Q: What does PBEsol give for ordered K0.5Na0.5Cl in P-3m1, trigonal (ε_biax = +1.5% in the (0001) plane, all other strains zero)?
A: The hole effective mass m_h* harmonically averaged over directions is 1.543 m0.

Task: estimate the PBEsol result for Al5P3As2 in R3m.
Answer: mass density 2.928 g/cc, mean nearest-neighbor separation 2.386 Å, unit-cell parameter a 3.927 Å, lattice parameter c 48.11 Å and mean Al-site bond distance (CN = 4) 2.405 Å

Task: estimate the MACE-MPA-0+D3(BJ) (machine-learned potential) result for TlInS3 in R3m, rhombohedral (biaxially strained by +1% in the (0001) plane).
Answer: average volume per atom 22.4 Å^3/atom

Q: What does PBE give for IrCuAl2 in Cmmm, orthorhombic?
A: The density of states within about 0.4 eV of the Fermi energy is 0.387 states/eV per atom.

Task: estimate the PBEsol result for AlMoN2 in P-3m1, trigonal (same cell size and shape as VMoN2).
Answer: calculated band-gap energy 0.00 eV

Q: What does PBEsol give for ordered NiGe0.25Si0.75 in Pm, monoclinic?
A: The density of states within about 0.2 eV of the Fermi energy is 0.300 states/eV per atom.

Task: estimate the r2SCAN+D3(BJ) result for BeBrCl in Ima2, orthorhombic (-1% uniaxial strain parallel to [001]).
Answer: longest Cl bond length in the first coordination shell 2.025 Å and mean strain normal to the load axis 0.310 %

Q: What does rSCAN give for TaSi2CGe2 in P3m1, trigonal?
A: The density of states within about 0.4 eV of the Fermi energy is 0.342 states/eV per atom.

Q: What does mBJ give for HfZrN2O in Cm, monoclinic?
A: The calculated band-gap energy is 2.65 eV.

Task: estimate the PBE result for Rb2CaHfSe4 in C2/m, monoclinic (+1.2% uniaxial strain parallel to [100]).
Answer: calculated band-gap energy 1.00 eV

Task: estimate the PBEsol result for a sheet of SnZnTe2 (+3% biaxial strain in its plane).
Answer: calculated band-gap energy 0.98 eV

Q: What does PET-OMAD-S (machine-learned potential) give for Ti3MoN2 in Imm2, orthorhombic (biaxially strained by -2% in the (001) plane)?
A: The average volume per atom is 11.8 Å^3/atom.

Task: estimate the GFN1-xTB (tight binding) result for CSi3 in R3m, rhombohedral (biaxially strained by -1.2% in the (0001) plane).
Answer: density of states within about 0.2 eV of the Fermi energy 0.139 states/eV per atom, E(ε) − E(0) 3.203 meV atom⁻¹ and average in-plane stress (tensile positive) -2.443 GPa

Q: What does rev-vdW-DF2 give for WSnSe4 in P-6m2, hexagonal (biaxially strained by -2.4% in the (0001) plane) (remark: doubtful)?
A: The E(ε) − E(0) is 10.54 meV atom⁻¹.

Task: estimate the PBE result for PbAl2HfO6 in Imm2, orthorhombic.
Answer: longest O bond length in the first coordination shell 2.119 Å

Task: estimate the r2SCAN result for ordered RuGe0.75Si0.25 in R3, rhombohedral.
Answer: unit-cell parameter a 6.849 Å, lattice parameter c 8.277 Å, mass density 9.635 g/cc, mean nearest-neighbor separation 2.425 Å, shortest bond length from Ru to its first coordination sphere 2.404 Å and longest Ru bond length in the first coordination shell 2.991 Å

Q: What does revTPSS give for MgO2 (magnesium dioxide) in Pa-3, cubic?
A: The calculated band-gap energy is 4.08 eV.
As measured, MgO2 (Pa-3) has an optical gap of 4.41 eV (nanostructure, UV-Vis absorption).

Task: estimate the GW (G₀W₀@PBE) result for ordered Sn0.5Ge0.5O2 in P2/c, monoclinic.
Answer: calculated minimum direct energy gap 3.373 eV

Task: estimate the r2SCAN result for Sn3Pb2Si in Cm.
Answer: formation energy from the elements 0.16 eV per atom

Q: What does r2SCAN give for CoFe2Ni in Pmm2, orthorhombic (same cell size and shape as CoPd2Ni)?
A: The calculated band-gap energy is 0.00 eV.

Q: What does Stillinger-Weber (force field) give for ordered ZnS0.5Te0.5 in P3m1, trigonal (biaxially strained by -0.75% in the (11-20) plane) (remark: without LO-TO splitting)?
A: The highest phonon wavenumber at q = 0 (without LO–TO splitting) is 423 cm-1.

Task: estimate the PBEsol result for ZrCoGeSi in Pm, monoclinic.
Answer: formation energy from the elements -0.45 eV per atom

Task: estimate the vdW-DF-C09 result for ordered Cd0.8Zn0.2Te in Imm2, orthorhombic.
Answer: average volume per atom 33.3 Å^3/atom

Q: What does r2SCAN give for a sheet of TaTeSe?
A: The work function φ is 5.18 eV.